Computed values

1. open-framework silicon (Si24), substitutional arsenic (As_{Si}), 8f site at (0, 0.24, 0.05), most favorable growth conditions for the defect: r2SCAN with HSE06 band edges (remark: further charges may be stable) formation energy (E_F = E_g/2) 0.59 eV
2. Pd2Rh2Ni5 (P-1): r2SCAN + spin-orbit coupling local orbital moment on Rh with [−0.38 −0.44 1] as the spin quantisation axis 0.065 Bohr magnetons, local orbital moment on Pd with [−0.38 −0.44 1] as the spin quantisation axis 0.034 Bohr magnetons, local orbital moment on Rh with [1 0.46 0.24] as the spin quantisation axis 0.060 Bohr magnetons, local orbital moment on Pd with [1 0.46 0.24] as the spin quantisation axis 0.032 Bohr magnetons
3. Cs2PtTeO6 (P-3m1), at 300 K: r²SCAN median v_g of heat-carrying phonons along the direction of lowest κ 1.2 km/s, median lifetime of the phonons responsible for heat conduction along the hardest heat-flow direction 4.4 ps
4. Co2Fe5 (I4/mmm): r2SCAN + spin-orbit coupling magnetocrystalline anisotropy constant -0.25 MJ/m³, magnetocrystalline anisotropy energy -0.018 meV per magnetic atom
5. BaSr2Zn2Ge2 (R-3m): r2SCAN+rVV10 V_zz at the Ba nucleus -5.57 ×10²¹ V/m², asymmetry parameter of the electric field gradient at Ba 0.00, absolute value of the nuclear quadrupole coupling constant of barium 31.8 MHz, highest Ba NQR frequency 15.9 MHz, V_zz at the Sr nucleus -0.97 ×10²¹ V/m², asymmetry parameter of the electric field gradient at Sr 0.00
6. Ba4PN (P2/m): r2SCAN+rVV10 DOS(E_F) 0.30 per eV per atom, γ_band 4.26 mJ/(mol K²)
7. GaZnAu2Ba (I-4m2): r²SCAN absolute value of the nuclear quadrupole coupling constant of gold 138 MHz, highest Au NQR frequency 69.3 MHz
8. wurtz-stannite MgCu2SiS4, structure from r2SCAN relaxation: G₀W₀@r2SCAN, plus r2SCAN's shift by spin-orbit coupling computed energy band gap 3.21 eV; vs experiment: band gap = 3.2 eV (powder, UV/Vis/NIR diffuse reflectance)
9. Ir3Sc2Si (P6_3/mmc): r²SCAN absolute value of the nuclear quadrupole coupling constant of iridium 519 MHz, highest Ir NQR frequency 285 MHz
10. SrYCuSe2S (Cmcm): r2SCAN + spin-orbit coupling intrinsic carrier concentration at 600 K 1.4e+14 per cm³
11. α-GeTe (R3m): r2SCAN+rVV10 B_0 37 GPa; vs experiment: bulk modulus = 49.9 GPa
12. Ti2NbFe (P4/mmm): r²SCAN elastic anisotropy index Aᵁ 0.71
13. Mg3(BO3)F3 (P63/m), holes: HSE06 + spin-orbit coupling (remark: The holes are so heavy that they may hop rather than move in bands, which the calculation assumes) S at carrier concentration 1e+18 cm⁻³ and T = 600 K 944 uV/K, S at carrier concentration 1e+19 cm⁻³ and T = 600 K 746 uV/K, S at carrier concentration 1e+20 cm⁻³ and T = 600 K 547 uV/K, S at carrier concentration 1e+21 cm⁻³ and T = 600 K 347 uV/K
14. K2AgVS4 (Fddd), electrons: HSE06 + spin-orbit coupling S at carrier concentration 1e+18 cm⁻³ and T = 600 K -780 uV/K, S at carrier concentration 1e+19 cm⁻³ and T = 600 K -582 uV/K, S at carrier concentration 1e+20 cm⁻³ and T = 600 K -383 uV/K, S at carrier concentration 1e+21 cm⁻³ and T = 600 K -183 uV/K
15. Cs2La10Os2Br17 (C2/m): r2SCAN+rVV10 distance to the convex hull 0.0 meV/atom, cohesion energy 4.64 eV atom⁻¹, volumetric mass density 4.98 g/cm³, formation energy with SOC -1.857 eV atom⁻¹
16. Mn2ScSiC (Cmcm): r2SCAN + spin-orbit coupling orbital magnetic moment of scandium with spins along the a axis -0.005 Bohr magnetons, orbital magnetic moment of manganese with spins along the a axis 0.017 Bohr magnetons, Sc orbital moment for magnetization along the c axis -0.005 Bohr magnetons, Mn orbital moment for magnetization along the c axis 0.016 Bohr magnetons
17. CrMn2GeN (P-4m2): r2SCAN + spin-orbit coupling magnetocrystalline anisotropy constant -0.23 MJ/m³, magnetocrystalline anisotropy energy -0.031 meV per magnetic atom
18. Sr2GeSe4 (Ama2): r2SCAN+rVV10 square root of the per-axis mean-square displacement (MSD) of Sr at 298 K 0.139 Å, square root of the per-axis mean-square displacement (MSD) of Ge at 298 K 0.103 Å, square root of the per-axis mean-square displacement (MSD) of Se at 298 K 0.118 Å
19. AgCuIn2Te2Se2 (C2): r2SCAN+rVV10 square root of the per-axis mean-square displacement (MSD) of Ag at 0 K 0.054 Å, square root of the per-axis mean-square displacement (MSD) of Cu at 0 K 0.056 Å, square root of the per-axis mean-square displacement (MSD) of In at 0 K 0.044 Å, square root of the per-axis mean-square displacement (MSD) of Te at 0 K 0.042 Å, square root of the per-axis mean-square displacement (MSD) of Se at 0 K 0.046 Å
20. In3AuY2 (Pmm2): r²SCAN V_zz at the Au nucleus 31.7 ×10²¹ V/m², asymmetry parameter of the electric field gradient at Au 0.17, absolute value of the nuclear quadrupole coupling constant of gold 419 MHz, highest Au NQR frequency 210 MHz
21. ZnMg4O5 (C2/m), magnesium interstitial (Mg_{i}): r2SCAN with HSE06 band edges (remark: further charges may be stable) zero-phonon energy for hole capture at a centre of charge +1 3.81 eV
22. La10Sb3Te3 (P-62m): r2SCAN+rVV10 number of interstitial electrons per formula unit 0.30
23. cubic GaSb(100) covered by tetragonal ZnSnAs2(100), coincidence cell 2: r2SCAN+rVV10 with HSE06 band edges (remark: not checked against measurements) E_c(ZnSnAs2) - E_c(GaSb) -0.34 eV
24. BaMnAsO6 (P312): r2SCAN+U square root of the per-axis mean-square displacement (MSD) of Ba at 0 K 0.039 Å, square root of the per-axis mean-square displacement (MSD) of Mn at 0 K 0.039 Å, square root of the per-axis mean-square displacement (MSD) of As at 0 K 0.037 Å, square root of the per-axis mean-square displacement (MSD) of O at 0 K 0.058 Å